Calculations on magnesium indium sulfide (MgIn2S4) (Imma, #74) with r2SCAN0 yield a lattice constant a of 7.624 Å, a lattice constant b of 7.535 Å and a lattice constant c of 10.667 Å.
Calculations on γ-silicon nitride (Fd-3m, #227) with PBE yield a lattice constant a of 7.789 Å. In experiments on it, a = 7.8 Å (γ, powder, X-ray diffraction).
Calculations on FeSi-type chromium monosilicide with PBE yield a lattice constant a of 4.593 Å. Measurements on it find a = 4.607 Å.
With r2SCANh, we obtain for lanthanum oxysulfate (La2O2(SO4)) (C2/c, #15) a lattice constant a of 14.385 Å, a lattice constant b of 4.282 Å, a lattice constant c of 8.375 Å and a cell angle β of 107.05 degrees. Experimentally, it has a = 14.362, b = 4.288, c = 8.391 Å (single crystal, single-crystal diffraction, on the paper's own axes).
Calculations on MnNi (P4/mmm, #123) with vdW-DF-cx yield a lattice constant a of 2.509 Å and a lattice constant c of 3.552 Å. When it is measured, a = 2.61, c = 3.49 Å (diffraction).
Calculations on Sc5Si3 (P63/mcm, #193) with vdW-DF3-opt2 yield a lattice constant a of 7.850 Å and a lattice constant c of 5.776 Å. When it is measured, a = 7.861, c = 5.812 Å (Mn5Si3 type).
Calculations on aluminum iodide (AlI3) (P21/c, #14) with r2SCAN+D4 yield a lattice constant a of 9.674 Å, a lattice constant b of 6.149 Å, a lattice constant c of 12.032 Å and a cell angle β of 108.00 degrees.
Calculations on vanadium(III) oxychloride (VOCl) (Pmmn, #59) with BEEF-vdW yield a lattice constant a of 3.384 Å, a lattice constant b of 3.758 Å and a lattice constant c of 8.280 Å. Experiment gives it a = 3.77, b = 3.297, c = 7.907 Å (orthorhombic Pmmn, paramagnetic, 150 K, neutron powder diffraction, on the paper's own axes).
With HSEsol, we obtain for samarium scandate (SmScO3) (Pnma, #62) a lattice constant a of 5.721 Å, a lattice constant b of 7.892 Å and a lattice constant c of 5.466 Å. In the lab, it shows a = 5.759, b = 7.963, c = 5.528 Å (orthorhombic perovskite, Pnma setting, powder X-ray diffraction, on the paper's own axes).
Calculations on tiemannite (mercury selenide) with BLYP yield a lattice constant a of 6.417 Å. In the lab, it shows a = 6.08 Å.
With r2SCAN, we obtain for zirconium disilicide (ZrSi2) (Cmcm, #63) a lattice constant a of 3.687 Å, a lattice constant b of 14.868 Å and a lattice constant c of 3.666 Å. As measured, it has a = 3.72, b = 14.76, c = 3.67 Å (diffraction, on the paper's own axes).
With revTPSS, we obtain for monoclinic thallium gallium diselenide a lattice constant a of 10.802 Å, a lattice constant b of 10.803 Å, a lattice constant c of 15.758 Å and a cell angle β of 99.96 degrees. Experimentally, it has a = 10.772, b = 10.771, c = 15.636 Å (monoclinic layered, literature crystal structure, on the paper's own axes).
With vdW-DF2, we obtain for D022 TaAl3 (I4/mmm) a lattice constant a of 3.895 Å and a lattice constant c of 8.674 Å. In the lab, TaAl3 (I4/mmm) shows a = 3.84 Å (tI8).
Calculations on alpha-NbO2 (I41/a) with BLYP yield a lattice constant a of 13.920 Å and a lattice constant c of 6.104 Å. Experimentally, it has a = 13.698, c = 5.976 Å (diffraction).
Calculations on half-Heusler ErPdBi with r2SCAN+rVV10 yield a lattice constant a of 6.601 Å. When ErPdBi (F-43m) is measured, a = 6.595 Å (300 K, powder X-ray diffraction).
With r2SCAN0, we obtain for gallium tribromide (GaBr3) (P21/c, #14) a lattice constant a of 9.015 Å, a lattice constant b of 5.794 Å, a lattice constant c of 11.242 Å and a cell angle β of 107.96 degrees.